DFT results

| crystal | symmetry | case | functional | remark | result | observed |
|---|---|---|---|---|---|---|
| In3GaTe2Se2 | F222 | - | r²SCAN | - | calculated band gap 0.23 eV | - |
| TiSSe | - | sheet | rSCAN | doubtful | workfunction 5.57 eV | - |
| GaAl2As3 | P3m1, no. 156 | - | DFT-LDA | - | Hill-averaged shear modulus GH 43.82 GPa; modulus of elasticity (Hill average) 109.8 GPa | - |
| HgMnTe2 | P-3m1, no. 164 | - | GGA-PBEsol | doubtful | spin polarization P close to the Fermi level -19.49 % | - |
| TaNb2V3N6 | Pm | - | GGA-PBE | doubtful: it includes the strain energy of another functional's geometry | E_f -1.12 eV per atom | - |
| HfSSe | P3m1, no. 156 | -4.5% uniaxial strain along [0001] | PBE+D3(BJ) | - | V/N 22.0 Å³ per atom | - |
| RuCo2NiSi8 | Cm, no. 8 | at 12 GPa | r2SCAN+rVV10 | - | calculated band gap 0.00 eV | - |
| YInAl2N4 | Pmmm, no. 47 | - | GGA-PBEsol | - | longest Al bond length in the first coordination shell 2.264 Å | - |
| SnSi2O6 | C2, no. 5 | - | RPBE | - | E_f -2.07 eV per atom | - |
| trigonal tellurium | P3121, no. 152 | - | PBE+D3(BJ) | - | lowest optical phonon frequency at Γ (imaginary shown as negative) 78.90 1/cm | - |
| Pb2ZrHfO6 | R3m, no. 160 | - | MACE-MPA-0 (machine-learned potential) | without LO-TO splitting | highest optical phonon frequency at Γ 755 1/cm | - |
| ordered Mo0.5W0.5N | P4/mmm, no. 123 | - | GGA-PBEsol | - | V/N 9.9 Å³ per atom | - |
| ordered In0.75Ga0.25Se | P3m1, no. 156 | - | PET-OMAD-S+D3(BJ) (machine-learned potential) | - | elastic constant C44 6.00 GPa | - |
| Hf3ZrTa2N6 | C2, no. 5 | - | PET-OMAD-S (machine-learned potential) | without LO-TO splitting | highest optical phonon frequency at Γ 650 1/cm | - |
| elpasolite Rb2KInF6 | - | - | r²SCAN | - | V/N 19.0 Å³ per atom | volume = 18.78 Å³/atom (298 K, diffraction) |
| MnFePt6 | P4/mmm, no. 123 | +1.6% biaxial strain in the (100) plane | GGA-PBE | - | net spin moment 1.11 Bohr magnetons per atom | - |
| ordered Ga0.75Al0.25Sb | P3m1, no. 156 | - | DFT-LDA | - | V/N 27.8 Å³ per atom | - |
| AgAuAl | R3m | - | EAM (force field) | doubtful: it relaxed to a cell whose proportions differ from the given one's by over 8%; without LO-TO splitting | highest optical phonon frequency at Γ 225 1/cm | - |
| ordered In0.25Ga0.75P | P3m1, no. 156 | on the lattice of InGa3As4 | HSE03 | - | calculated smallest direct gap 1.008 eV | - |
| La2PtVO6 | P4/mmm, no. 123 | - | GGA-PBEsol | - | V/N 12.4 Å³ per atom | - |
| Cu12Sn3Sb | Pmm2, no. 25 | +0.75% biaxial strain in the (001) plane | GGA-PBE | - | V/N 14.8 Å³ per atom | - |
| In2GaNSb2 | Imm2, no. 44 | - | PET-OMat-S (machine-learned potential) | doubtful: it relaxed to a cell whose proportions differ from the given one's by over 8% | Hill-averaged shear modulus GH 17.11 GPa; modulus of elasticity (Hill average) 45.84 GPa; Poisson's ratio (Voigt–Reuss–Hill average) 0.340; longitudinal sound speed in the polycrystalline material 3.395 km/s; vt (polycrystal) 1.672 km/s; Debye temperature from elastic constants 190.7 K | - |
| TiVMn2B2 | Fmm2, no. 42 | +1.5% shear strain between [010] and [100] | GGA-PBEsol | - | mean distance to the closest neighbouring atom 2.185 Å; smallest first-neighbour distance of vanadium 2.221 Å; longest V bond length in the first coordination shell 2.812 Å | - |
| In4Al2N3As3 | Cm, no. 8 | - | GGA-PBE | - | crystallographic density Dx 5.383 g/cm³; mean distance to the closest neighbouring atom 2.169 Å; lattice parameter a 6.578 Å; cell parameter along the b axis 11.37 Å; lattice parameter c 6.432 Å; angle β between the conventional lattice vectors a and c 90.13 ° | - |
| ordered Sn0.5Ge0.25Si0.25 | C2/m, no. 12 | +1.5% biaxial strain in the (100) plane | PET-MAD-S 1.6 (machine-learned potential) | - | V/N 28.3 Å³ per atom | - |
| Be3ZnO3Se | Pm, no. 6 | - | GGA-PBE | - | conduction-band effective mass 0.38 m0 | - |
| TiWSi4 | Amm2, no. 38 | - | GGA-PBE | - | near-Fermi-level density of states (DOS, window half-width ≈ 0.2 eV) 0.564 states/eV per atom | - |
| Al | R-3m | - | PET-MAD-S 1.6 (machine-learned potential) | - | V/N 23.6 Å³ per atom | Al (Fm-3m): volume = 16.60 Å³/atom (diffraction) |
| HfMoGe2 | Immm, no. 71 | - | GGA-PBE | - | E_f -0.17 eV per atom | - |
| GeSi3O8 | Immm | -1.5% biaxial strain in the (001) plane | GGA-PBEsol | - | V/N 8.0 Å³ per atom | - |
| InGaAl2N4 | P-42m | at 7.5 GPa | GLLB-SC | - | calculated smallest direct gap 3.413 eV | - |
| SrMg2P2 | P-3m1, no. 164 | - | r²SCAN | - | calculated smallest direct gap 2.641 eV | - |